Calculated properties

Crystal & Symmetry & System & Functional & Remark & Result & expt. \\
\hline
orthorhombic As1 Nb2 P2 Ta1 & Imm2, orthorhombic & - & r2SCAN meta-GGA & - & length of lattice vector a 3.369 Å; b 3.370 Å; length of lattice vector c 34.72 Å; ρ_calc 8.485 g/cc; average nearest-neighbor distance 2.555 Å & - \\
ZnSb2Te & R3m & - & r2SCAN+D3(BJ) & - & length of lattice vector a 4.238 Å; length of lattice vector c 23.95 Å; ρ_calc 5.837 g/cc; average nearest-neighbor distance 2.697 Å & - \\
Sc3AlN4 & Pm-3m & at 6 GPa & HSE06 hybrid DFT & - & length of lattice vector a 4.373 Å; ρ_calc 4.325 g/cc; average nearest-neighbor distance 2.187 Å; min. N–1NN distance 2.187 Å; maximum distance from N to its first-shell neighbors 2.187 Å; ΔV/V -2.515 % & - \\
tetragonal ordered CuIn0.5Ga0.5Te2 & I-4, tetragonal & - & HSE06 hybrid DFT & - & length of lattice vector a 6.155 Å; length of lattice vector c 12.29 Å; ρ_calc 5.862 g/cc; average nearest-neighbor distance 2.632 Å; average distance from Cu to its 4 nearest neighbors 2.607 Å & - \\
trigonal CaMn2As2 (calcium manganese arsenide) & P-3m1, trigonal & +2% biaxial strain in the (0001) plane & r2SCAN meta-GGA & not the ground state & length of lattice vector a 4.371 Å; length of lattice vector c 6.979 Å; ρ_calc 4.312 g/cc; average nearest-neighbor distance 2.729 Å; min. Mn–1NN distance 2.640 Å; maximum distance from Mn to its first-shell neighbors 2.659 Å & unstrained CaMn2As2 (trigonal CaAl2Si2-type, P-3m1): a = 4.238, c = 7.033 Å (300 K, hexagonal setting, powder XRD Rietveld) \\
tetragonal intermetallic IrNi4 & I4/m, tetragonal & - & r2SCAN meta-GGA & - & length of lattice vector a 5.645 Å; length of lattice vector c 3.578 Å; ρ_calc 12.44 g/cc; average nearest-neighbor distance 2.499 Å & - \\
monoclinic Cu2CoCrO4 (copper cobalt chromium oxide) & C2/m, monoclinic & +2.4% biaxial strain in the (001) plane & DFT (PBEsol) & - & length of lattice vector a 5.008 Å; b 2.956 Å; length of lattice vector c 11.20 Å; ρ_calc 6.048 g/cc; average nearest-neighbor distance 1.855 Å; min. O–1NN distance 1.820 Å & - \\
beta-trilithium antimonide & - & - & r2SCAN meta-GGA & - & length of lattice vector a 6.532 Å; ρ_calc 3.398 g/cc; average nearest-neighbor distance 2.828 Å; min. Sb–1NN distance 2.828 Å; maximum distance from Sb to its first-shell neighbors 2.828 Å & a = 6.559 Å (β, cubic, high-temperature phase), density = 3.34 g/cm³ (β, BiF3 type, X-ray density) \\
rhombohedral LuGaAl2O6 (lutetium gallium aluminum oxide) & R3m, rhombohedral & - & r2SCAN meta-GGA & - & length of lattice vector a 3.193 Å; length of lattice vector c 35.67 Å; ρ_calc 6.244 g/cc; average nearest-neighbor distance 1.935 Å & - \\
tetragonal Ge1 Li2 Mg1 S4 & I-4, tetragonal & - & r2SCAN meta-GGA & - & length of lattice vector a 5.627 Å; length of lattice vector c 10.57 Å; ρ_calc 2.373 g/cc; average nearest-neighbor distance 2.308 Å; average distance from S to its 4 nearest neighbors 2.392 Å & - \\
trigonal intermetallic Pt7Ni2 & P-31m, trigonal & +1.6% biaxial strain in the (11-20) plane & r2SCAN meta-GGA & - & length of lattice vector a 4.806 Å; length of lattice vector c 6.767 Å; ρ_calc 18.48 g/cc; average nearest-neighbor distance 2.687 Å; min. Ni–1NN distance 2.682 Å; maximum distance from Ni to its first-shell neighbors 2.805 Å & - \\
ZnZrF6 & R-3 & +1.6% uniaxial strain along [0001] & DFT (PBEsol) & - & length of lattice vector a 5.642 Å; length of lattice vector c 14.17 Å; ρ_calc 3.451 g/cc; average nearest-neighbor distance 2.010 Å; min. Zr–1NN distance 2.008 Å; maximum distance from Zr to its first-shell neighbors 2.008 Å & - \\
tetragonal GdSnN (gadolinium tin nitride) & P4/nmm, tetragonal & at 1 GPa & DFT (PBEsol) & - & length of lattice vector a 4.032 Å; length of lattice vector c 7.668 Å; ρ_calc 7.725 g/cc; average nearest-neighbor distance 2.529 Å; min. Sn–1NN distance 3.122 Å; maximum distance from Sn to its first-shell neighbors 3.122 Å & - \\
orthorhombic dilithium sulfide & Pnma, orthorhombic & -1.5% biaxial strain in the (100) plane & r2SCAN meta-GGA & - & length of lattice vector a 6.325 Å; b 3.745 Å; ρ_calc 1.810 g/cc; average nearest-neighbor distance 2.402 Å; min. S–1NN distance 2.371 Å; maximum distance from S to its first-shell neighbors 2.812 Å & unstrained Li2S (cubic, Fm-3m): density = 1.64 g/cm³ (298 K) \\
Mg3Cu3S4Te2 & P3m1 & at 4 GPa & r2SCAN meta-GGA & - & length of lattice vector a 3.818 Å; length of lattice vector c 20.10 Å; ρ_calc 4.235 g/cc; average nearest-neighbor distance 2.347 Å; min. S–1NN distance 2.238 Å; maximum distance from S to its first-shell neighbors 2.349 Å & - \\
rhombohedral CaBiO3 (calcium bismuth oxide) & R3, rhombohedral & at 10 GPa & r2SCAN meta-GGA & - & length of lattice vector a 5.788 Å; length of lattice vector c 14.00 Å; ρ_calc 7.286 g/cc; average nearest-neighbor distance 2.136 Å; min. O–1NN distance 2.046 Å; maximum distance from O to its first-shell neighbors 2.292 Å & - \\
orthorhombic ordered AlP0.75As0.25 & Amm2, orthorhombic & -1.5% biaxial strain in the (010) plane & r2SCAN meta-GGA & - & length of lattice vector a 3.848 Å; b 7.885 Å; length of lattice vector c 10.87 Å; ρ_calc 2.776 g/cc; average nearest-neighbor distance 2.363 Å; min. Al–1NN distance 2.354 Å & - \\
rhombohedral As1 Cu1 S1 Si1 & R3m, rhombohedral & - & r2SCAN meta-GGA & - & length of lattice vector a 3.774 Å; length of lattice vector c 18.50 Å; ρ_calc 4.337 g/cc; average nearest-neighbor distance 2.217 Å & - \\
monoclinic sodium ozonide & P2_1, monoclinic & -0.5% uniaxial strain along [001] & r2SCAN meta-GGA & - & length of lattice vector a 4.352 Å; b 4.102 Å; length of lattice vector c 6.106 Å; ρ_calc 2.271 g/cc; average nearest-neighbor distance 1.598 Å; min. O–1NN distance 1.340 Å & - \\
rhombohedral ordered In0.2Ga0.8P & R3m, rhombohedral & +1% uniaxial strain along [0001] & r2SCAN meta-GGA & - & length of lattice vector a 3.909 Å; length of lattice vector c 48.63 Å; ρ_calc 4.247 g/cc; average nearest-neighbor distance 2.384 Å; min. Ga–1NN distance 2.361 Å; maximum distance from Ga to its first-shell neighbors 2.389 Å & - \\
tetragonal intermetallic Zr2AuAg & P4mm, tetragonal & - & r2SCAN meta-GGA & - & length of lattice vector a 3.511 Å; length of lattice vector c 6.469 Å; ρ_calc 10.15 g/cc; average nearest-neighbor distance 2.904 Å & - \\
trigonal Ga2AlN3 (gallium aluminum nitride) & P3m1, trigonal & +1% uniaxial strain along [0001] & r2SCAN meta-GGA & - & length of lattice vector a 3.148 Å; length of lattice vector c 7.804 Å; ρ_calc 5.167 g/cc; average nearest-neighbor distance 1.922 Å; min. N–1NN distance 1.894 Å; maximum distance from N to its first-shell neighbors 1.975 Å & - \\
GaAlN2 & P-4m2 & at 7.5 GPa & r2SCAN meta-GGA & - & length of lattice vector a 3.105 Å; length of lattice vector c 8.749 Å; ρ_calc 4.910 g/cc; average nearest-neighbor distance 1.891 Å; min. N–1NN distance 1.871 Å; maximum distance from N to its first-shell neighbors 1.927 Å & - \\
cubic C4 Cu1 Ga1 N4 & P-43m, cubic & +0.75% uniaxial strain along [111] & r2SCAN meta-GGA & - & length of lattice vector a 5.812 Å; ρ_calc 2.008 g/cc; average nearest-neighbor distance 1.311 Å; min. Cu–1NN distance 1.925 Å; maximum distance from Cu to its first-shell neighbors 1.927 Å; average transverse strain -0.345 % & unstrained C4 Cu1 Ga1 N4 (P-43m): a = 5.729 Å (X-ray powder diffraction) \\
trigonal SrOs2O6 (strontium osmium oxide) & P-31m, trigonal & - & DFT (PBEsol) & - & length of lattice vector a 5.296 Å; length of lattice vector c 5.092 Å; ρ_calc 7.572 g/cc; average nearest-neighbor distance 2.008 Å & - \\
tetragonal intermetallic TaFePtPd & I-4m2, tetragonal & -2% biaxial strain in the (001) plane & r2SCAN meta-GGA & - & length of lattice vector a 3.779 Å; length of lattice vector c 8.124 Å; ρ_calc 15.41 g/cc; average nearest-neighbor distance 2.672 Å; min. Fe–1NN distance 2.672 Å; maximum distance from Fe to its first-shell neighbors 2.774 Å & - \\
rhombohedral Bi1 Ge1 Te3 & R-3, rhombohedral & +4.5% uniaxial strain along [1-100] & r2SCAN+D3(BJ) & - & length of lattice vector a 7.585 Å; length of lattice vector c 21.37 Å; ρ_calc 6.415 g/cc; average nearest-neighbor distance 2.675 Å; min. Te–1NN distance 2.594 Å; maximum distance from Te to its first-shell neighbors 2.604 Å & - \\
AlAsO4 & I-4 & - & HSE06 hybrid DFT & - & length of lattice vector a 5.161 Å; length of lattice vector c 7.604 Å; ρ_calc 2.720 g/cc; maximum distance from O to its first-shell neighbors 1.745 Å & AlAsO4 (trigonal, P3121): density = 3.36 g/cm³ (293 K, X-ray density) \\
tetragonal vanadium(V) fluoride & P4/n, tetragonal & at 3 GPa & HSE06+D3 & - & length of lattice vector a 5.844 Å; length of lattice vector c 4.320 Å; ρ_calc 3.285 g/cc; average nearest-neighbor distance 1.714 Å; min. F–1NN distance 1.691 Å; maximum distance from F to its first-shell neighbors 1.725 Å & - \\
epsilon1-Cu3Ge & Pmmn & +1.5% biaxial strain in the (001) plane & r2SCAN meta-GGA & - & length of lattice vector a 4.241 Å; b 5.320 Å; length of lattice vector c 4.446 Å; ρ_calc 8.715 g/cc; average nearest-neighbor distance 2.557 Å; min. Ge–1NN distance 2.547 Å & Cu3Ge (Pmmn): a = 4.2 Å (on the paper's own axes) \\
orthorhombic Al2 In1 N1 P2 & Imm2, orthorhombic & -1.5% biaxial strain in the (001) plane & r2SCAN meta-GGA & - & length of lattice vector a 3.713 Å; b 10.89 Å; length of lattice vector c 5.343 Å; ρ_calc 3.761 g/cc; average nearest-neighbor distance 2.090 Å; min. P–1NN distance 2.342 Å & - \\
orthorhombic P1 S2 Y3 & Immm, orthorhombic & - & DFT (PBEsol) & - & length of lattice vector a 3.901 Å; b 5.504 Å; length of lattice vector c 11.70 Å; ρ_calc 4.785 g/cc; average nearest-neighbor distance 2.740 Å & - \\